Simulation summary

In the lab, unstrained ScBO3 (R-3c) shows a = 4.754, c = 15.277 Å (powder, X-ray diffraction at ambient conditions). In the lab, unstrained ScBO3 (calcite type, R-3c) shows a density of 3.45 g/cm³. Within PBE, calcite-type ScBO<sub>3</sub> ((0001) plane strained biaxially by +1.2%) is found to have a lattice parameter along the a axis of 4.848 Å, a c-axis lattice parameter of 15.26 Å, a mass per unit volume of 3.328 g/cm3, a mean NN distance of 1.544 Å, a min. B–1NN distance of 1.392 Å and a maximum distance from B to its first-shell neighbors of 1.392 Å. Experimentally, SiO2 (P41212) has a = 4.97, c = 6.92 Å (α cristobalite) and a density of 2.26 g/cm³ (cristobalite, X-ray density, phase in fly ash sintered at 1200 C, X-ray diffraction). Within PBEsol, α-cristobalite SiO2 (P41212) is found to have a lattice parameter along the a axis of 5.032 Å, a c-axis lattice parameter of 7.017 Å, a mass per unit volume of 2.246 g/cm3, a mean NN distance of 1.619 Å and a closest interatomic contact involving silicon of 1.619 Å. monoclinic Ni<sub>2</sub>GeSi (P2<sub>1</sub>/m) (-2.4% uniaxial deformation along [100]) was studied in PBEsol, where its lattice parameter along the a axis equals 5.102 Å, its unit-cell edge length b equals 3.437 Å, its c-axis lattice parameter equals 5.659 Å, its mass per unit volume equals 7.301 g/cm3, its mean NN distance equals 2.286 Å and its min. Ge–1NN distance equals 2.323 Å. Experimentally, ThRh3 (Pm-3m) has a = 4.148 Å (L1_2). Within r2SCAN, L12 ThRh<sub>3</sub> is found to have a lattice parameter along the a axis of 4.103 Å, a mass per unit volume of 13.00 g/cm3 and a mean NN distance of 2.901 Å. Experiment gives Co2SiO4 (γ (spinel), Fd-3m) at ambient pressure a = 8.138 Å (300 K, X-ray diffraction) and a density of 5.173 g/cm³ (296 K, X-ray diffraction). Within PBE, Co2SiO4 (Fd-3m) (at 12 GPa) is found to have a lattice parameter along the a axis of 8.014 Å, a mass per unit volume of 5.419 g/cm3, a mean NN distance of 1.761 Å, a min. Si–1NN distance of 1.642 Å, a maximum distance from Si to its first-shell neighbors of 1.642 Å and a (V − V<sub>0</sub>)/V<sub>0</sub> of -5.183 %. In the lab, unstrained Cr3Si (A15, Pm-3n) shows a density of 6.52 g/cm³ (pycnometric). In the lab, unstrained Cr3Si (cubic, Pm-3n) shows a = 4.558 Å. Within PBE, cubic Cr<sub>3</sub>Si (Pm-3n) ((111) plane strained biaxially by -2.4%) is found to have a lattice parameter along the a axis of 4.471 Å, a mass per unit volume of 6.849 g/cm3, a mean NN distance of 2.295 Å, a min. Cr–1NN distance of 2.235 Å, a maximum distance from Cr to its first-shell neighbors of 2.803 Å and a perpendicular strain ε<sub>⊥</sub> along the (111) normal of 1.743 %. Within r2SCAN, rhombohedral CoNi<sub>4</sub>Si<sub>10</sub> (R-3m) (-0.75% uniaxial deformation along [0001]) is found to have a lattice parameter along the a axis of 3.793 Å, a c-axis lattice parameter of 46.04 Å, a mass per unit volume of 4.989 g/cm3, a mean NN distance of 2.293 Å, a min. Ni–1NN distance of 2.291 Å and a maximum distance from Ni to its first-shell neighbors of 2.359 Å. When ZrO2 (P21/c) is measured, a = 5.147, b = 5.205, c = 5.319 Å (powder XRD, on the paper's own axes). When ZrO2 (monoclinic, P21/c) at ambient pressure is measured, the density is 5.89 g/cm³ (298 K). monoclinic ZrO<sub>2</sub> (8 GPa) was studied in PBEsol, where its lattice parameter along the a axis equals 5.013 Å, its unit-cell edge length b equals 5.215 Å, its c-axis lattice parameter equals 5.114 Å, its mass per unit volume equals 6.182 g/cm3, its mean NN distance equals 2.054 Å and its min. O–1NN distance equals 2.025 Å.